DFT results

| Compound | Symmetry | Theory | Remark | Mean atomic volume [A^3/atom] | experimental value |
|---|---|---|---|---|---|
| Be2Br3Cl | P1 | SevenNet-l3i5+D3(BJ) (machine-learned potential) | - | 24.8 | - |
| GeSb₂Te₄ | R3m | DFT (LDA) | - | 30.3 | - |
| gallium aluminum phosphide (GaAl₂P₃) | Immm | GFN1-xTB (tight binding) | - | 17.7 | - |
| BaCu₂AsP | I4mm | DFT (LDA) | - | 18.6 | - |
| BaPt2Ga2 | I4/mmm | DFT-PBEsol | - | 20.8 | - |
| lanthanum silver zinc antimonide (LaAgZnSb₂) | P3m1 | SOGGA | - | 25.7 | - |
| Au2TiF6 | P-31m | PET-MAD-S 1.6+D3(BJ) (machine-learned potential) | - | 13.4 | - |
| zinc indium germanide (ZnInGe₃) | Cm | PET-OMAD-S (machine-learned potential) | - | 20.5 | - |
| cubic MgSiO₃ perovskite | - | DFT (LDA) | - | 8.4 | MgSiO3 (Pbca): volume 10.39 Å³/atom (diffraction) |
| VCrIr₃Co₃ intermetallic | P6̄m2 | mBEEF | doubtful | 12.3 | - |
| sodium lanthanum cesium telluride (NaLa₂CsTe₄) | P2/m | DFT-PBEsol | - | 38.8 | - |
| Rh₃NiGa₂ intermetallic | Cmmm | DFT-PBEsol | - | 13.0 | - |
| KTlGeCl₅Br | Imm2 | DFT-PBEsol | - | 26.1 | - |
| hafnium silicide (Hf₂Si) | I4/mcm | optB88-vdW | - | 18.7 | - |
| Zr₂HfIn₃ intermetallic | P4/mmm | WC | - | 21.3 | - |
| zinc-blende BeTe | - | SCAN | - | 22.4 | - |